Calculated properties

We ran r²SCAN on CaTa4O11 (P6322) and found that its E_form is -3.21 eV/atom.
When spinel mercury thiochromite is calculated with RPBE, the E_form is -0.51 eV/atom.
Experiment gives YGa2 (P6/mmm) a formation enthalpy of -0.706 eV per atom (give or take 0.024, by direct synthesis calorimetry). When YGa2 (P6/mmm) is calculated with SCAN, the E_form is -0.80 eV/atom.
When MgF2 (P42/mnm) is measured, the formation enthalpy is -3.8811 eV/atom (298 K). We ran vdW-DF-cx on rutile magnesium difluoride and found that its E_form is -3.62 eV/atom.
We ran BEEF-vdW on Cs2Hg3I8 (Cm) and found that its E_form is -0.70 eV/atom.
When Cu2MgSiS4 (Pmn21) is calculated with SCAN, the E_form is -0.85 eV/atom.
Experiment gives RhGa3 (P42/mnm) a formation enthalpy of -179.6 kJ/mol (powder, high-temperature direct synthesis calorimetry). We ran MS2 on RhGa3 (P42/mnm) and found that its E_form is -0.44 eV/atom.
We ran vdW-DF3-opt2 on cubic caesium lead chloride (Pm-3m) and found that its E_form is -1.68 eV/atom.
We ran vdW-DF-cx on Li2Mo2O5(SeO3)2 (Pmn21) and found that its E_form is -1.67 eV/atom.
Experiment gives Fe3Al2Si3O12 (Ia-3d) a formation enthalpy of -5261.3 kJ/mol, or -2.7265 eV/atom (almandine, 298 K). When Fe3Al2Si3O12 (Ia-3d) is calculated with r²SCANh, the E_form is -2.67 eV/atom.
We ran revPBE+D3 on 1T-vanadium(IV) selenide and found that its E_form is -0.68 eV/atom.
When GaSb (F-43m) is measured, the formation enthalpy is -9.9 kcal/mol, or -0.215 eV/atom (298 K). When GaSb (gallium(III) antimonide) is calculated with MACE-MPA-0 (a learned potential that was trained on PBE), at its own relaxed structure and not DFT's, the E_form is -0.16 eV/atom.
As measured, ZrCl2 (phase not stated) has a formation enthalpy of -502 kJ/mol (298.15 K). We ran r²SCAN on 3R-ZrCl2 (R3m) and found that its E_form is -1.96 eV/atom.
Experiment gives K2WO4 (C2/m) a formation enthalpy of -2.339 eV/atom (monoclinic). When K2WO4 (potassium orthotungstate) (C2/m) is calculated with HSEsol, the E_form is -2.22 eV/atom.
We ran revPBE on Zn2MoO4(TeO3) (P21) and found that its E_form is -1.44 eV/atom.
We ran PBE+D3 on HfAu3 (Pmmn) and found that its E_form is -0.50 eV/atom.
We ran vdW-DF-cx on α-dibismuth trimolybdenum dodecaoxide and found that its E_form is -1.85 eV/atom.
In experiments on PbF2 (Fm-3m), the formation enthalpy is -161.6 kcal/mol, or -2.336 eV/atom (β, 298 K). We ran r²SCAN, corrected for spin-orbit coupling on fluorite-type plumbous fluoride and found that its E_form is -2.43 eV/atom.
When ZnBr2 (I41/acd) is measured, the formation enthalpy is -328.7 kJ/mol, or -1.136 eV/atom (298 K). When ZnBr2 (I41/acd) is calculated with HSEsol, the E_form is -1.04 eV/atom.
Measurements on MnSn2 (I4/mcm) find a formation enthalpy of -27.4 kJ/mol (tetragonal, 298 K). When MnSn2 (I4/mcm) is calculated with vdW-DF2, the E_form is 0.23 eV/atom.
In the lab, KCN (Fm-3m) shows a formation enthalpy of -113 kJ/mol, or -0.3904 eV/atom (298 K). We ran r²SCAN on antiferroelectric potassium cyanide and found that its E_form is -0.38 eV/atom.
We ran optB88-vdW on K4Si23 (Pm-3n) and found that its E_form is -0.03 eV/atom.
Experimentally, Li2ZrO3 (C2/c) has a formation enthalpy of -3.0442 eV/atom (298 K). We ran PBE+D3 on monoclinic lithium zirconium oxide (C2/c) and found that its E_form is -2.83 eV/atom.
In the lab, CoSi2 (Fm-3m) shows a formation enthalpy of -23.6 kcal/mol, or -0.341 eV/atom (CaF2 type, 298 K). When CaF2-type cobalt disilicide is calculated with MACE-MPA-0 (a learned potential that was trained on PBE), at its own relaxed structure and not DFT's, the E_form is -0.49 eV/atom.
We ran PET-MAD (a learned potential that was trained on r²SCAN), at its own relaxed structure and not DFT's on ScCu2 (I4/mmm) and found that its E_form is -0.25 eV/atom.
We ran r²SCAN0 on Nb2SnC MAX phase (P63/mmc) and found that its E_form is -0.56 eV/atom.
We ran vdW-DF2 on spinel zinc thiochromite and found that its E_form is -0.90 eV/atom.
In the lab, GeTe (R3m) shows a formation enthalpy of -7.8 kcal/mol (298 K). When alpha-germanium(II) telluride (R3m) is calculated with vdW-DF2, the E_form is -0.16 eV/atom.
We ran B3LYP on CsB3O5 (P212121) and found that its E_form is -2.64 eV/atom.
When CuSO4 (Pnma) is measured, the formation enthalpy is -771.4 kJ/mol (298 K). We ran optB86b-vdW on chalcocyanite (cupric sulfate) and found that its E_form is -1.12 eV/atom.
When Ba2ZnSi2O7 (C2/c) is calculated with LDA, the E_form is -3.07 eV/atom.
In experiments on FeBr2 (P-3m1), the formation enthalpy is -249.8 kJ/mol (298 K). We ran HSEsol on FeBr2 (iron dibromide) (P-3m1) and found that its E_form is -0.97 eV/atom.